Calculated properties

[LAK on r²SCAN geometries] 3C-SiC crystal (F-43m) with 1.5×10²¹ gallium atoms per cubic centimeter incorporated on 3.12% of its carbon sites, periodic dopants in the neutral charge state, lattice vectors of the r2SCAN-relaxed undoped host, spin-orbit effects omitted (remark: not checked against measurements; the valence band edge is ill-defined): calculated mean energy of the second-lowest majority-spin impurity band in the gap (above the valence band edge) = 0.91 eV, calculated bottom of the second-lowest majority-spin impurity band in the gap (above the valence band edge) = 0.78 eV, calculated top of the second-lowest majority-spin impurity band in the gap (above the valence band edge) = 1.08 eV, filling of the second-lowest majority-spin impurity band in the gap = 100 %, share on Ga of the second-lowest majority-spin impurity band in the gap = 29 %, neighbor-atom character around Ga of the second-lowest in-gap impurity band in the majority-spin channel = 24 %
[r²SCAN] amorphous InGaZnO4, O atom (bonded to 1 In and 2 Ga; 2.71 Å from the defect) at an O vacancy holding one H (charge +1; as H on metal; the missing O was bonded to 1 In, 2 Ga and 1 Zn; nearest metals Ga at 1.9 Å, Zn at 2.1 Å, In at 2.3 Å, Ga at 2.5 Å and Ga at 2.9 Å) (remark: such values missed their lab check; a learned potential made the glass): ¹⁷O quadrupole coupling C_Q (eQV_zz/h) = 5.44 MHz, electric field gradient asymmetry parameter = 0.34
[r²SCAN with spin–orbit coupling + Boltzmann transport with a constant relaxation time] Al12Mo (space group Im-3), r2SCAN-relaxed structure (remark: the same calculation in r2SCAN missed its lab check on Hall coefficients for a constant mean free path): ordinary low-field Hall coefficient RH at 295 K (negative for electrons) = -5.29 ×10⁻¹⁰ m³/C
[B2GP-PLYP-D3(BJ)//ωB97X-D3(BJ)] gas-phase dissociative electron attachment e⁻ + BiMe2 → BiMe + CH3⁻ (remark: not checked against measurements): 0 K thermochemical limit for the reaction = 1.78 eV
[unimolecular rate theory on PBE0-D3(BJ)] gaseous CH2CHCHO, 10 Pa diluted in 100 Pa N2 (remark: the same calculation in ωB97M-V missed its lab check on main-group rates; faster routes may be missing): upper-limit log10 k_tot (k_tot in s⁻¹), single-step unimolecular dissociation, all channels, 100 °C = -32.0, upper-limit log10 k_tot (k_tot in s⁻¹), single-step unimolecular dissociation, all channels, 200 °C = -21.6, upper-limit log10 k_tot (k_tot in s⁻¹), single-step unimolecular dissociation, all channels, 300 °C = -14.9, upper-limit log10 k_tot (k_tot in s⁻¹), single-step unimolecular dissociation, all channels, 400 °C = -10.2, lower bound on the temperature at which the total one-step unimolecular decomposition rate reaches 0.01 s⁻¹ = 725 °C
[HSE06] wurtzite aluminum nitride, antisite Al on the N sublattice, charge +1, spin 3/2, about C3v symmetry, nucleus: Al with 3 N at 1.85 to 1.86 Å and 1 Al at 2.37 Å, 2.37 Å from the atom with the most spin, mean of 3 alike (remark: the isotropic part lacks core polarization): a_iso(²⁷Al) = 70.0 MHz, ²⁷Al dipolar hyperfine coupling b (A∥ = a_iso + 2b) = 9.58 MHz
[r²SCAN-D4/SMD//B3LYP-D4] water-induced Si–Si bond scission in the Si(OH)3-SiH3 cluster model of silicon in aqueous solution, no further explicit waters, etchant at 1 mol/L, direct path with no adduct (remark: this method missed its lab check): complexation free energy at 25 °C (reactant complex minus separated reactants) = 4.4 kJ mol⁻¹, Gibbs energy of the transition state relative to the separated reactants (Si-O forms, Si-Si breaks and H transfer, 25 °C) = 145.4 kJ/mol, relative Gibbs energy of the post-reaction complex (25 °C, separated reactants as zero) = -96.9 kJ mol⁻¹
[LAK on r²SCAN geometries] amorphous In-Ga oxide (In:Ga = 3:1), Ga atom (bonded to 4 O at 1.83 to 1.90 Å), defect-free, quenched sample 1 (remark: such values missed their lab check; a learned potential made the glass): C_Q(⁷¹Ga) = 35.2 MHz
[DLPNO-CCSD(T)/CBS//B3LYP-D4 plus ωB97M-V/SMD solvation] reaction of H2O with Ge(SiH3)3(OSiH3) in water to give Ge(OH)(SiH3)2(OSiH3) and SiH4, un-ionized molecules at 1 M in pure water, without explicit solvation (remark: checked against only a few measurements): Gibbs free energy change for the reaction at 25 °C = -17.3 kJ mol⁻¹
[RPBE] Au3In (space group Pmmn), with the a axis shorter than b: cell length a = 4.8147 Å, unit cell dimension b = 6.1138 Å, lattice parameter c = 5.3165 Å; vs measured: a = 4.746, b = 5.864, c = 5.168 Å (diffraction, on the paper's own axes)
[r²SCAN] MnP-type NiSi(010) / 4 atomic planes of rock-salt TiN(001) / MnP-type NiSi(010) junction, bottom/middle/top, surface cell ratio 5:16:5, ε_max = 3%, in-plane rotation of close-packed rows between adjacent crystals 3° (lower interface), 3° (upper interface) (remark: this method missed its lab check; an idealized interface; a lower structure may exist): work of adhesion (between the lower NiSi and the TiN) = 1.24 J/m², adhesion work between TiN and the top NiSi = 1.30 J m⁻²
[scalar-relativistic LDA] neutral Pd atom interacting with a neutral Sb atom in vacuum, lowest-energy electronic solution found, vs. two non-interacting atoms (remark: not checked against measurements): pair potential V(r) at r = 2.4 Å = -2.878 eV
[HSE06 on r²SCAN geometries] Na interstitial in a-Ta2O5, q = +1 e, averaged over the simulation cells (remark: not checked against measurements; a learned potential made the glass): energy barrier to migrate 10 Å from the most stable site = 1.50 eV
[r²SCAN ΔSCF on r²SCAN+rVV10 geometries] Si3N4(0001) (β phase, NH2: 6.0 nm⁻², NH: 6.0 nm⁻²), O atom (in C2H4O; bonded to C, and to Si of the surface; accepting an H bond from N) of reacted MeCHO (turned into C2H6NO (with NH2 from the slab, on Si)), coverage 0.67 × 10¹⁴ cm⁻² (remark: its lab check passed, but had no case like this; other products may be lower): binding energy Eb of the oxygen 1s level with respect to the vacuum level of the surface without adsorbates (calibrated to one measured line) = 535.35 eV
[HSE06-D3(BJ)//r²SCAN+rVV10] non-crystalline TiO2 with 4.1 surface OH groups per square nanometer, reaction O-[C6H11]* + HfCl4 → O-HfCl3* + [C6H11]Cl at a full inhibitor layer of 3-hexyne (bound by hexyne + H* → C6H11*; 2.7 per nm²), less one molecule per cell,, 1.46 nm² supercell (remark: not checked against measurements; one patch of a glass that a learned potential made): reaction energy before product desorption, relative to the separated reactants = -1.12 eV
[HSE06-D3(BJ)//r²SCAN+rVV10] amorphous Al2O3 with 7.2 OH per nm², reaction O-H* + SiMe3(NMe2) → O-SiMe3* + HNMe2 (first ligand exchange), 1.11 nm² cell (remark: not checked against measurements; one patch of a glass that a learned potential made): adsorption energy before reaction (negative if bound) = -1.14 eV, reaction energy from separated reactants to separated products = -1.11 eV, reaction energy at the most stable site found, from separated reactants to separated products = -1.18 eV, E_rxn with the gaseous product still adsorbed, relative to the separated reactants = -1.76 eV, product desorption energy = 0.65 eV
[HSE06] monoclinic hafnium oxide, W substituting for Hf, total magnetic moment 2 μB for q = 0 and 3 μB for q = -1: acceptor ionization energy (-/0) = 4.92 eV, trap depth Ec − Et (-/0) = 0.80 eV
[ωB97M-V without VV10//ωB97X-D3(BJ)] gaseous SiMe3, name: trimethylsilyl radical: total dipole moment = 0.64 D
[rev-vdW-DF2] single O vacancy in a freestanding SnO monolayer (remark: a further charge may be stable): stable defect charge q (EF = midgap) = 0.00 e
[r²SCAN ΔSCF on r²SCAN+rVV10 geometries] (110)-oriented GaAs whose outermost Ga atoms each carry one OH and whose outermost As atoms each carry one H, C atom (in C3H9Si; bonded to 3 H and Si; one of 3 alike) of the adsorbed product of the step O-H* + SiMe3(NMe2) → O-SiMe3* + HNMe2, coverage 0.74 × 10¹⁴ cm⁻² (remark: not checked against measurements; the surface is metastable, as it has a lower form; the product may have lower forms): shift in carbon 1s binding energy from its value for C bonded to 3 H and one Si in N,N-dimethyltrimethylsilylamine vapour = -1.10 eV, C 1s BE shift (initial-state only, vs. C bound to 3 H and Si in TMSDMA gas) = 0.09 eV, screening part of the carbon 1s core-level shift measured from C with 3 H and one Si as bonded neighbours in SiMe3(NMe2) vapour = -1.19 eV
[PBE0-D3(BJ)//ωB97X-D3(BJ)] the gas-phase ion-pair formation e⁻ + Pt(OAc) → Pt⁺ + OAc⁻ + e⁻ (remark: not checked against measurements; includes a large, rough spin-orbit shift): 0 K thermochemical limit for the reaction = 8.81 eV
[RPBE//rev-vdW-DF2] Zn(C2H5) adsorbed on Ru(0001) precovered with 11.8 O per nm², 1.02 nm² cell (remark: the same calculation in rev-vdW-DF2 missed its lab check on clean surfaces): formation energy relative to Zn(s), CH4(g) and H2(g) = 1.42 eV, change in E_ads with respect to the pristine surface (positive = less strongly bound) = 0.40 eV
[binary-encounter-Bethe (BEB) theory on Hartree-Fock orbitals with an ωB97M-V threshold] gaseous CN, name: cyano radical (remark: not checked against measurements): 15 eV total electron ionisation (EI) cross-section = 0.0664 Å², 20 eV total electron ionisation (EI) cross-section = 0.688 Å², 30 eV total electron ionisation (EI) cross-section = 1.72 Å², 50 eV total electron ionisation (EI) cross-section = 2.66 Å², 70 eV total electron ionisation (EI) cross-section = 2.95 Å², 100 eV total electron ionisation (EI) cross-section = 2.98 Å²
[RPBE//r²SCAN+rVV10] Mo(110) with an adatom, reaction Mo(acac)3* → Mo(acac)3(g) at the added Mo atom (originally bonded to 4 Mo), 1.75 nm² cell (remark: not checked against measurements; a state may be metastable): desorption energy (E_des) of the etch product = 2.25 eV
[r²SCAN ΔSCF on r²SCAN+rVV10 geometries] bare Co(0001), F atom (bonded to 3 Co of the surface) of reacted MoF6 (split into F5Mo (on Co) and F (on Co)), coverage 1.19 per nm² (remark: not checked against measurements; other products may be lower): ΔBE(F 1s) vs. F bonded to Mo in MoF6(g) (adsorbate-free surface work function Φ added) = -4.46 eV, initial-state contribution to the F 1s core-level shift relative to F bonded to Mo in gas-phase MoF6, with the work function of the adsorbate-free surface added = -1.44 eV, F 1s final-state shift (screening part only) vs. Mo-bonded F in MoF6(g), after adding the adsorbate-free surface work function = -3.02 eV
[transition-state theory on HSE06-D3(BJ)//r²SCAN+rVV10] methylated amorphous SiO2 with 2.8 × 10¹⁴ Si-CH3/cm² and 1.4 × 10¹⁴ OH/cm² (SiOCH model), reaction Ru(chd)(CO)3 → Ru(chd)(CO)2* + CO (Ru(chd)(CO)3 = tricarbonyl(1,3-cyclohexadiene)ruthenium), lateral cell area 1.45 nm², under 10 Pa of gas (remark: r2SCAN+rVV10 missed its lab check on sticking probabilities; one patch of a glass that a learned potential made; the slab may have a lower form; with estimated vibrations): lg(r_net / s⁻¹) per site, competing pathways excluded, T = 150 °C = -13.1, lg(r_net / s⁻¹) per site, competing pathways excluded, T = 250 °C = -10.9, lg(r_net / s⁻¹) per site, competing pathways excluded, T = 350 °C = -9.4, lg(r_net / s⁻¹) per site, competing pathways excluded, T = 450 °C = -8.2
[r²SCAN-D4/SMD//B3LYP-D4 with no outer waters] aqueous half-reaction [Cu(OH)3(H2O)] + H2O + H⁺ + e⁻ ⇌ [Cu(OH)2(H2O)3] (remark: the same calculation in ωB97M-V/SMD missed its lab check; the method's mean absolute error on like measurements is 0.26 V): standard reduction potential vs. SHE = 1.23 V
[HSE06] disilicon dinitride oxide (Si2N2O) (space group Cmc2_1), pair made of H in an interstitial position and a vacant O site, charge -2, spin 1/2, about C1 symmetry, nucleus: Si with 1 H at 1.56 Å, 3 N at 1.89 to 2.03 Å and 1 Si at 2.29 Å, with the most spin: net unpaired spin inside the atomic Voronoi polyhedron = 0.313 electrons, Ns↑ − Ns↓ in the atom's PAW sphere = 0.010 electrons, spin-up minus spin-down p occupation in the atom's PAW sphere = 0.070 electrons, d-projected spin magnetization within the atom's PAW sphere = 0.028 electrons
[unimolecular rate theory on ωB97M(2)//PBE0-D3(BJ)] gaseous CH3NNH, 10 Pa diluted in 100 Pa N2 (remark: the same calculation in ωB97M-V missed its lab check on main-group rates): upper-limit log10 k_tot (k_tot in s⁻¹), single-step unimolecular dissociation, all channels, 100 °C = -15.8, upper-limit log10 k_tot (k_tot in s⁻¹), single-step unimolecular dissociation, all channels, 200 °C = -9.7, upper-limit log10 k_tot (k_tot in s⁻¹), single-step unimolecular dissociation, all channels, 300 °C = -5.7, upper-limit log10 k_tot (k_tot in s⁻¹), single-step unimolecular dissociation, all channels, 400 °C = -3.0, lower bound on the temperature at which the total one-step unimolecular decomposition rate reaches 0.01 s⁻¹ = 450 °C
[r²SCAN (VASP)] silicon carbide (SiC) (space group P6_3mc), N substituting for C at the (0001) stacking fault, (4,1) in Zhdanov notation,, 4H polytype, Zhdanov notation read towards the Si face, charge state +1: Bader charge of N at the site nearest the fault plane = -2.3 e, closest nitrogen–silicon contact at the position nearest the plane of the fault = 1.906 Å, distance of the N atom from its nominal position when occupying the site nearest the fault plane = 0.00 Å, Q_Bader(N), far from the fault = -2.3 e, d_min(N–Si) far from the fault = 1.907 Å, off-center displacement of N far from the fault = 0.00 Å
[PBE0-D3(BJ)] gas-phase reaction PdMe2(cod) → PdMe2 + cod, cod: 1,5-cyclooctadiene: shortest Pd-C distance to the leaving ligand in the reactant = 2.259 Å, maximum Pd-C distance to the leaving ligand in the reactant = 2.299 Å, summed Wiberg-Mayer bond order to the departing ligand = 0.92, total Bader charge of the departing ligand in the reactant complex = 0.10 e, electronic dissociation energy to unrelaxed fragments = 206 kJ mol⁻¹
[harmonic transition-state theory on optB88-vdW//rev-vdW-DF2] surface decomposition of CH3C(CH2)CH2* to CH3C(CH)CH2* + H* on the Si termination of Mo3Si(110) (remark: the same calculation in rev-vdW-DF2 missed its lab check on barriers): log10(k1/s⁻¹), forward step, T = 200 °C = 2.4, log10(k1/s⁻¹), forward step, T = 300 °C = 4.1, log10(k1/s⁻¹), forward step, T = 400 °C = 5.3, log10 of the reverse reaction rate per site in s⁻¹ at unit coverages and 300 °C = 6.9